DFT results

Crystal  Symmetry  System  measured  Functional  Remark  Result
ordered PbS₀.₈₇₅Se₀.₁₂₅  No. 10  +0.75% biaxial strain in the (001) plane  -  MACE-MPA-0 (machine-learned potential)  -  average volume per atom 27.8 A^3/atom
potassium lutetium iron oxide KLuFe₆O₈  No. 148  -  -  PBE+U  -  max. atomic spin moment ms 3.740 μ_B
TaWS₂Se₂  No. 156  -  -  PET-OMat-S (machine-learned potential)  doubtful: it includes the strain energy of another functional's geometry  ΔHf -0.77 eV per atom
tetragonal LaOCl  P4/nmm  -  volume = 19.47 Å³/atom (293 K, diffraction)  GGA-PBE  -  average volume per atom 19.9 A^3/atom
Ni-Pd-Sn compound NiPdSn₈  No. 21  -  -  vdW-DF-cx  -  calculated E_gap 0.00 eV
Ti₄Al₂CN  No. 164  -  -  r²SCAN+rVV10  -  calculated E_gap 0.00 eV
Li3N  P6/mmm  -1% biaxial strain in the (0001) plane  -  GGA-PBEsol  without LO-TO splitting  ω_max(Γ) 677 cm-1
Ni2GeSi  P4/mmm  -  -  LAK  -  DOS near EF (about ±0.2 eV) 0.549 states/eV per atom; mean magnitude of the group velocity on the Fermi surface 4.986 10⁵ m/s
indium gallium oxide InGaO₃  No. 8  +1.2% biaxial strain in the (001) plane  unstrained InGaO3 (β-Ga2O3 type, C2/m): band gap = 3.3 eV (approximate)  GGA-PBEsol  -  calculated lowest direct bandgap 1.315 eV
bismuth oxide BiO₂  No. 136  started as rutile  -  WC  doubtful: it includes the strain energy of another functional's geometry  ΔHf -1.00 eV per atom
InGaAl2O6  R3  -  -  revPBE  -  average volume per atom 10.4 A^3/atom
MgGeN₂  No. 156  -1.5% uniaxial strain along [0001]  MgGeN2 (Pna21): band gap = 4.28 eV (film, optical transmittance)  HSE06@PBE  -  calculated lowest direct bandgap 1.495 eV
ordered SrZr₀.₅Ti₀.₅O₃  No. 87  +3.6% shear strain between [100] and [001]  -  GGA-PBEsol  doubtful  directional harmonic mean hole mass ⟨1/mh*⟩⁻¹ 2.095 m_0
cobalt nickel silicide Co₄NiSi₁₀  No. 12  -3.6% uniaxial strain along [010]  -  optB88-vdW  -  average volume per atom 13.0 A^3/atom
ruthenium gold aluminum boride Ru₃AuAlB₇  No. 6  -  -  GGA-PBEsol  -  unit-cell parameter a 4.030 angstrom; cell length b 2.914 angstrom; cell parameter along the c axis 10.34 angstrom; calculated density 8.264 g cm⁻³; avg. NN distance rNN 1.989 angstrom; conventional-cell β 93.87 °
lead chloride PbCl₂  -  two-dimensional crystal  -  SCAN  -  calculated E_gap 3.38 eV
Li4AgCl5  I4/mmm  -  -  vdW-DF-cx  -  ΔHf -1.87 eV per atom
Sn₅SiGe₆  No. 156  +2% biaxial strain in the (11-20) plane  -  GFN1-xTB (tight binding)  -  strain energy Es 7.223 meV/atom; half-trace of the in-plane stress tensor (compression negative) 2.103 GPa
scandium gallium nitride Sc₂GaN₃  No. 164  -2.4% uniaxial strain along [11-20]  -  GW (G₀W₀@PBE)  -  calculated E_gap 1.76 eV
CuAlSSe  No. 9  -  -  r²SCAN  -  electron band mass 0.20 m_0
Ge2SnSiO8  Pm  +1% biaxial strain in the (001) plane  -  HSE06@PBE  -  calculated lowest direct bandgap 3.450 eV
ordered MoSSe₀.₅Te₀.₅  No. 156  -  -  GW (G₀W₀@LDA)  doubtful  calculated E_gap 0.83 eV
CuNiF4  Cmmm  -  -  GGA-PBE  doubtful  maximum first-shell F–neighbour separation r_max 2.103 angstrom
strontium lutetium vanadium oxide Sr₂LuV₂O₇  No. 107  -  -  r²SCAN  -  net magnetization 0.00 μ_B/atom